Simulation summary

CoPdTiZr, film with its surfaces parallel to the (110) planes, approximately 8 Å thick, indexed in the ordered unit cell, with Ir on the outermost Co sites / HSE06 hybrid DFT / calculated band gap 0.0 eV
Cu8Si (space group I4/mmm) / HSE06 hybrid DFT / calculated band gap 0.0 eV
Ag8Ge (space group I4/mmm), (100) surface, 17.2 Å film / HSE06 hybrid DFT / calculated band gap 0.0 eV
(11-20) Al4AsSb3 surface (space group P3m1), t_film = 6.4 Å / DFT-LDA / calculated band gap 0.7 eV
AlSc2InN4 (space group P2/m) / HSE06 hybrid DFT / calculated band gap 2.6 eV
(100) CrV8 surface (space group I4/mmm), t_film = 8.8 Å / HSE06 hybrid DFT / calculated band gap 0.0 eV
(10-10) Pd6Sb2Si surface (space group P-62m), t_film = 6.0 Å / HSE06 hybrid DFT / calculated band gap 0.0 eV
CNTa2 (space group Cmc2_1) / HSE03 / calculated band gap 0.0 eV
NbP2 (space group C2/m) / HSE03 / calculated band gap 0.0 eV
Mg2PtPd3 (space group Cmmm) / HSE06 hybrid DFT / calculated band gap 0.0 eV
(110) BeSb2Si surface (space group I-42d), t_film = 8.2 Å / DFT-LDA (remark: doubtful: the gap is so narrow that the bands may be crossed or inverted) / calculated band gap 0.1 eV
Li2NiO2, film with its surfaces parallel to the (0001) planes, around 10 angstroms thick, outermost lithium swapped out for silver / HSE06 hybrid DFT / calculated band gap 0.0 eV
Cl4HNa5 (space group R-3m) / HSE06 hybrid DFT / calculated band gap 5.0 eV
LiO (space group Pnma) / HISS / calculated band gap 5.8 eV; vs expt.: LiO (P63/mmc): optical gap 3.0 eV (powder, 295 K, UV/Vis diffuse reflectance)
(001) GaLiO6Si2 clinopyroxene surface (space group C2/c), t_film = 5.0 Å / r2SCAN meta-GGA / calculated band gap 2.5 eV
(010) BaInPt2Sn surface (space group P2_1/m), t_film = 7.0 Å / HSE06 hybrid DFT / calculated band gap 0.0 eV
(10-10) Al3RhRu2 surface (space group P-3m1), t_film = 18.2 Å / HSE06 hybrid DFT / calculated band gap 0.0 eV
Ta3In2Se6 (space group R32), (10-11) surface, 5.0 Å film / HSE06 hybrid DFT / calculated band gap 0.0 eV
AgFSrTe (space group P4/nmm) / HSE06 hybrid DFT / calculated band gap 2.2 eV
1T-Se2Sn / r2SCAN+rVV10 / calculated band gap 0.9 eV; vs expt.: band gap 1.03 eV
MoSe2Te2W (space group Cm), two-dimensional (2D) nanosheet, 2L / rVV10 / calculated band gap 0.9 eV
ideal β-cristobalite O2Si / revPBE0 / calculated band gap 8.1 eV; vs expt.: O2Si (phase not stated): band gap 9.0 eV (300 K)
(101) Ba5In4Mg4 surface (space group C2/m), t_film = 14.1 Å / DFT (PBEsol) / calculated band gap 0.0 eV
AtTl (space group Fm-3m) / HSE06 hybrid DFT / calculated band gap 2.3 eV